MACE-MPA-0 (machine-learned potential) run on rhombohedral Cr3MnSi4 (R3, rhombohedral), ε_biax = -1.6% in the (0001) plane finished: volume = 12.2 Å³/atom
GFN1-xTB (tight binding) run on CSi5N8 (I-4) finished: volume = 9.5 Å³/atom
LDA run on rock-salt PbTe (Fm-3m), +1.2% uniaxial strain along [001] finished: volume = 33.0 Å³/atom; vs measured: unstrained PbTe (Fm-3m): volume 33.90 Å³/atom (diffraction)
r2SCAN run on La4MgOS6 (P63mc), +3% uniaxial strain along [0001] finished: volume = 22.8 Å³/atom
r2SCAN run on CuPt-ordered Ga2PAs finished: volume = 21.5 Å³/atom
r2SCAN run on orthorhombic Mg3SnZr2O9 (Cmmm, orthorhombic), at 12 GPa finished: volume = 12.4 Å³/atom
MACE-MPA-0 (machine-learned potential) run on monoclinic HfZr7N8 (C2/m, monoclinic) finished: volume = 12.2 Å³/atom
r2SCAN+D3(BJ) run on β-BiI, under uniaxial strain of +1.5% in the [100] direction finished: volume = 41.1 Å³/atom; vs measured: unstrained BiI (C2/m): volume 39.78 Å³/atom (diffraction)
LDA run on monoclinic Pb3SnTi2O9 (Cm, monoclinic), under uniaxial strain of +1% in the [010] direction (remark: doubtful: the cell may not be fully relaxed) finished: volume = 12.5 Å³/atom
PBE run on monoclinic ZrO2 (P2_1/c, monoclinic), at 7.5 GPa finished: volume = 11.4 Å³/atom; vs measured: ZrO2 (P21/c) at ambient pressure: volume 11.73 Å³/atom (298 K, diffraction)
PET-OMAD-S (machine-learned potential) run on Ga7CCl12 (R-3), at 8 GPa finished: volume = 17.8 Å³/atom
PET-OMat-S (machine-learned potential) run on orthorhombic Sc3Al2N5 (Immm, orthorhombic), ε_biax = -0.5% in the (001) plane finished: volume = 10.4 Å³/atom
PET-OMat-S (machine-learned potential) run on alpha-Si3N4 (P31c, trigonal) finished: volume = 10.7 Å³/atom; vs measured: volume 10.49 Å³/atom (diffraction)
r2SCAN run on monoclinic Ir2PtPdSi4 (Pm, monoclinic), ε_biax = -1.6% in the (001) plane finished: volume = 14.3 Å³/atom
PBE run on hexagonal Mg2Bi (P-6m2, hexagonal) finished: volume = 26.5 Å³/atom
optB88-vdW run on CaBe2Ge2-type SrPt2As2 finished: volume = 21.0 Å³/atom